Calculated properties

crystal  symmetry  case  theory  remark  maximum zone-center phonon frequency (no LO-TO splitting) [cm-1]  lab value
tetragonal As₂Ga₅P₂Sb  I-4m2, tetragonal  -  DFT (PBEsol)  without LO-TO splitting  350  -
tetragonal Ga₅HfRu  P4/mmm, tetragonal  -  PET-OMat-S (machine-learned potential)  without LO-TO splitting  259  -
Mg2CaBN3  P63/mmc  -1.5% biaxial strain in the (0001) plane  hybrid DFT (HSE06)  without LO-TO splitting  1837  -
orthorhombic O₂Ti  Pna2₁, orthorhombic  -1% uniaxial strain along [010]  DFT (PBEsol)  without LO-TO splitting  996  unstrained O2Ti (rutile, P42/mnm): highest zone-centre phonon 826 cm⁻¹ (Raman)
trigonal AlGa₃P₄  P3m1, trigonal  +3.6% shear strain between [0001] and [1-100]  DFT (r2SCAN)  without LO-TO splitting  451  -
rhombohedral Cu₃S₂  R32, rhombohedral  -  hybrid DFT (HSE06)  without LO-TO splitting  297  -
LuAsO4  I41/a  -  DFT (PBEsol)  without LO-TO splitting  791  LuAsO4 (I41/amd): highest zone-centre phonon 905 cm⁻¹ (polarised Raman)
monoclinic BiIn₂S₂Sb  Cm, monoclinic  -1% uniaxial strain along [010]  HSE06+D3(BJ)  without LO-TO splitting  282  -